Simulation summary

Compound, Space group, System, Method, Remark, Result, observed
Al2NP, P3m1, biaxially strained by +1% in the ordered crystal's own (0001) plane, DFT-PBEsol, -, lattice parameter along the a axis 3.490 Å; c 5.741 Å, -
lithium sulfide, Immm, "ε_biaxial = +3.6%, strain plane (110)", DFT-PBE, -, lattice parameter along the a axis 3.995 Å; unit-cell edge length b 4.177 Å; c 5.907 Å, -
SnSi2Ge3, Cm, -, DFT-PBEsol, -, lattice parameter along the a axis 13.41 Å; unit-cell edge length b 4.046 Å; c 5.728 Å, -
Sc2GaN3, I4/mmm, -, DFT-PBEsol, -, lattice parameter along the a axis 3.121 Å; c 13.14 Å; volumetric mass density 5.233 g/cm^3; mean nearest-neighbour distance 2.151 Å; smallest interatomic separation 2.146 Å, -
Heusler VMn2Al, Fm-3m, "Ga substituting for Al, 12.5% Ga", DFT-PBEsol, doubtful, lattice parameter along the a axis 5.739 Å; mean dopant–neighbour distance over the 8 closest atoms 2.490 Å; volume change per atom -0.044 %, -
IrO2, P42/mnm, "Fe substituting for Ir, 1 in 8", DFT-PBEsol, -, lattice parameter along the a axis 4.463 Å; c 3.127 Å; mean dopant–neighbour distance over the 6 closest atoms 1.911 Å; volume change per atom -2.162 %, -
pyrite-type cobalt diselenide, -, -, DFT-PBE, -, lattice parameter along the a axis 5.847 Å; volumetric mass density 7.207 g/cm^3; mean nearest-neighbour distance 2.423 Å; smallest interatomic separation 2.423 Å, "a = 5.86 Å (cP12), density = 7.1618 g/cm³ (300 K)"
ordered Ga0.75Al0.25N, Cmmm, "C incorporated on the N sublattice (next to 1 Al and 5 Ga), 6.25% C-doped", DFT-PBE, -, lattice parameter along the a axis 5.975 Å; unit-cell edge length b 8.503 Å; c 2.995 Å; mean dopant–neighbour distance over the 6 closest atoms 2.117 Å; volume change per atom 0.865 %, -
Ta4SeS, P4mm, "Te substituting for S, 1 in 4", DFT-PBEsol, -, lattice parameter along the a axis 3.341 Å; c 10.02 Å; mean dopant–neighbour distance over the 5 closest atoms 2.901 Å; volume change per atom 7.187 %, -
Co3NiSi8, Pmmm, "Fe incorporated on the Co sublattice (site 1 of 2), site fraction 1/6", DFT-PBE, -, lattice parameter along the a axis 3.789 Å; unit-cell edge length b 5.385 Å; c 7.603 Å; mean dopant–neighbour distance over the 8 closest atoms 2.314 Å; volume change per atom 0.216 %, -
ordered W0.75Mo0.25O3, Pmm2, "Nb incorporated on the W sublattice (site 2 of 2), site fraction 1/6", DFT-PBEsol, -, lattice parameter along the a axis 5.324 Å; unit-cell edge length b 10.63 Å; c 3.973 Å; mean dopant–neighbour distance over the 5 closest atoms 1.921 Å; volume change per atom 1.143 %, -
ordered Ta0.5Nb0.5P, Imm2, "Ti incorporated on the Ta sublattice, site fraction 1/9", DFT (r2SCAN), -, lattice parameter along the a axis 3.321 Å; unit-cell edge length b 3.335 Å; c 11.44 Å; mean dopant–neighbour distance over the 6 closest atoms 2.520 Å; volume change per atom -0.217 %, -
Al3PSb2, Cm, -, DFT (r2SCAN), -, lattice parameter along the a axis 7.266 Å; unit-cell edge length b 12.60 Å; c 4.199 Å, -
GaAl2N3, P6_3mc, "Sn incorporated on the Ga sublattice, site fraction 1/8", DFT-PBE, -, lattice parameter along the a axis 3.174 Å; c 15.45 Å; mean dopant–neighbour distance over the 4 closest atoms 2.119 Å; volume change per atom 2.037 %, -
SrBi2O6, P-31m, "Cl substituting for O, 1 in 18", DFT-PBEsol, -, lattice parameter along the a axis 5.671 Å; c 5.418 Å; mean dopant–neighbour distance over the 2 closest atoms 2.703 Å; volume change per atom 4.500 %, -
C14 ScRu2, -, -, DFT-PBE, -, lattice parameter along the a axis 5.132 Å; c 8.628 Å, "a = 5.195, c = 8.525 Å (MgZn2 type (C14))"
Sn2SiGe3, P3m1, -, DFT-PBEsol, -, lattice parameter along the a axis 4.188 Å; c 10.29 Å, -
ZnTiO2Cl2, -, 2D sheet, DFT-PBE, -, lattice parameter along the a axis 3.368 Å; unit-cell edge length b 3.737 Å; thickness between the outermost atoms 5.420 Å, -
ordered Sn0.2Si0.8C, P3m1, "B incorporated on the C sublattice (site 4 of 5), site fraction 1/15", DFT-PBE, -, lattice parameter along the a axis 3.201 Å; c 13.24 Å; mean dopant–neighbour distance over the 4 closest atoms 1.974 Å; volume change per atom 1.225 %, -
LuBi2O4Cl, P4/mmm, "Se incorporated on the Cl sublattice, site fraction 1/4", DFT-PBE, -, lattice parameter along the a axis 3.853 Å; c 9.039 Å; mean dopant–neighbour distance over the 20 closest atoms 3.617 Å; volume change per atom -0.116 %, -
In2PBr, Pmn2_1, -, PBE+D3(BJ), -, lattice parameter along the a axis 3.855 Å; unit-cell edge length b 11.22 Å; c 5.472 Å, -
Si6Ge3CSn2, P1, -, DFT-PBEsol, -, lattice parameter along the a axis 6.693 Å; unit-cell edge length b 6.695 Å; c 6.724 Å, -
ordered In0.5Al0.5Sb, P3m1, "P incorporated on the Sb sublattice (site 3 of 6), site fraction 1/18", DFT-PBEsol, -, lattice parameter along the a axis 4.457 Å; c 21.84 Å; mean dopant–neighbour distance over the 4 closest atoms 2.569 Å; volume change per atom -1.729 %, -
cubic zirconium oxysulfide, -, -, DFT (LDA), -, lattice parameter along the a axis 5.644 Å, a = 5.696 Å (diffraction)